Computed values

When ordered Sr0.5Ca0.5NiC in Fmmm is calculated with vdW-DF-cx, the theoretical band gap is 0.00 eV.
Experiment gives InP0.4As0.6 (alloy, F-43m) a band gap of 0.79 eV (film, 77 K, photoluminescence). We ran hybrid DFT (HSE06) on ordered InP0.4As0.6 in Cm and found that its theoretical band gap is 0.76 eV.
We ran DFT (r2SCAN) on Na2SrPbBr6 in R3 and found that its theoretical band gap is 4.33 eV.
When Heusler FeCo2Ge is calculated with HSEsol, the theoretical band gap is 0.00 eV.
When YMnAl2 in Cmcm is calculated with hybrid DFT (HSE06), the theoretical band gap is 0.00 eV.
When ordered FeSn0.5Ge0.5 in Immm is calculated with DFT (PBEsol), the theoretical band gap is 0.00 eV.
We ran DFT (PBEsol) on CdNiC2O6 in R-3 (biaxially strained by +2% in the (0001) plane) and found that its theoretical band gap is 1.55 eV.
When Sc2NO in R-3m is calculated with BEEF-vdW, the theoretical band gap is 0.00 eV.
We ran HSE12s on Ir5Pt in P4/mmm and found that its theoretical band gap is 0.00 eV.
We ran hybrid DFT (HSE06) on Na2ZnSiS4 in I-4 and found that its theoretical band gap is 4.45 eV.
We ran DFT (PBEsol) on NaO3 in P21 (-1% uniaxial strain along [001]) and found that its theoretical band gap is 0.00 eV.
When KTlO2 in P-3m1 (lattice fixed to that of KInO2) is calculated with DD-r2SCANH, the theoretical band gap is 3.09 eV.
When Ti4RhPd in P4/mmm (biaxially strained by -3% in the (001) plane) is calculated with hybrid DFT (HSE06), the theoretical band gap is 0.00 eV.
We ran r2SCAN+SOC on Gd2YAg2Al in I4mm and found that its theoretical band gap is 0.00 eV.
We ran sX-LDA on TaPd6Zn in P4/mmm and found that its theoretical band gap is 0.00 eV.
We ran DFT (r2SCAN) on Ga6Sb5N in P31m and found that its theoretical band gap is 0.00 eV.
When HfTi2SiC4 in P3m1 is calculated with hybrid DFT (HSE06), the theoretical band gap is 1.41 eV.
We ran hybrid DFT (HSE06) on ordered Mg0.5Hg0.5S in Pmn21 (lattice fixed to that of MgHgSe2) and found that its theoretical band gap is 2.36 eV.
We ran r2SCAN+D4 on InGaAl4N3P3 in Cm (uniaxial strain ∥ [100]: +1.5%) and found that its theoretical band gap is 0.49 eV.
We ran OFR2 on YCo2P2 in I4/mmm and found that its theoretical band gap is 0.00 eV.
We ran HSE12s on MoRu3Al2 in P4/mmm (on the lattice of MoRu3Si2) and found that its theoretical band gap is 0.00 eV.
We ran GW (G0W0 from r2SCAN) on GaB2P3 in P3m1 and found that its theoretical band gap is 0.92 eV.
We ran N12-SX on ordered In0.8Ga0.2P0.6As0.4 in R3m (uniaxial strain ∥ [11-20]: +3%) and found that its theoretical band gap is 0.67 eV.
We ran DFT (LDA) on MgGaAlO4 in R3m and found that its theoretical band gap is 3.03 eV.